AlB2-type tantalum diboride by HSE06+D3 -> Debye temp. 697 K; vs experiment: Debye temperature = 452 K (calorimetric, low temperature, acoustic modes only convention, low-temperature heat capacity)
delafossite silver indium oxide (R-3m, #166) by revPBE -> theoretical minimum vertical gap between the valence and conduction bands 0.88 eV; vs experiment: smallest direct gap = 3.0 eV (3-layer polytype, powder, diffuse reflectance)
BaTm2ZnO5 (Pnma) by r²SCAN+D4 -> volume per atom 13.2 Å³/atom; vs experiment: volume = 13.57 Å³/atom (diffraction)
Cs2CO3 (P21/c) by r²SCAN+rVV10 (remark: it relaxed far from the starting structure) -> theoretical band gap 4.05 eV
scheelite-type sodium metaperiodate (I41/a, #88) by LDA -> theoretical band gap 1.74 eV
dibismuth trimolybdenum dodecaoxide (Bi2Mo3O12) (P21/c, #14) by r²SCAN+D3 (remark: D3 may have made this false) -> unit-cell parameter a 7.684 Å, b lattice parameter 11.409 Å, c-axis length 11.869 Å, unit-cell angle β 114.92 °
rock-salt ytterbium(II) sulfide (Fm-3m, #225) by vdW-DF-cx (remark: the same as without the splitting, since it is a metal in vdW-DF-cx) -> maximum phonon frequency at Γ with the non-analytical term correction 240 cm^-1; vs experiment: zone-centre LO phonon = 276 cm⁻¹ (77 K, IR)
neodymium zirconium oxide (Nd2Zr2O7) (Fd-3m, #227) by r²SCAN, harmonic -> maximum phonon frequency at Γ with the non-analytical term correction 752 cm^-1
MnP-type platinum monosilicide by r²SCAN+D3 -> volume per atom 14.8 Å³/atom; vs experiment: volume = 14.95 Å³/atom (diffraction)
hcp zinc metal by HSEsol -> C33 70.1 GPa, C44 42.2 GPa, C66 83.6 GPa; vs experiment: C33 = 63.47 GPa (hcp, single crystal, 295 K, adiabatic), C44 = 38.3 GPa (hcp), C66 = 63.6 GPa (single crystal, 295 K, ultrasonic pulse)
rock-salt CrN (Fm-3m) by HSEsol -> theoretical band gap 1.33 eV
C15 NbCo2 by revPBE -> volume per atom 12.9 Å³/atom; vs experiment: volume = 12.95 Å³/atom (diffraction)
powellite (calcium molybdenum oxide) by HSEsol -> optical permittivity ε_opt 3.61
thenardite-type cadmium orthosilicate by rVV10 -> B0 118 GPa; vs experiment: bulk modulus = 119.5 GPa (thenardite structure, high-pressure structure refinement)
A-type dipraseodymium trioxide by LDA -> volume per atom 15.2 Å³/atom; vs experiment: Pr2O3 (P321): volume = 15.40 Å³/atom (diffraction)
SbTeI (C2/m) by revPBE (remark: it relaxed far from the starting structure) -> E_form -0.25 eV/atom; vs experiment: formation enthalpy = -55.9 kJ/mol (at 298 K, by electromotive force measurements)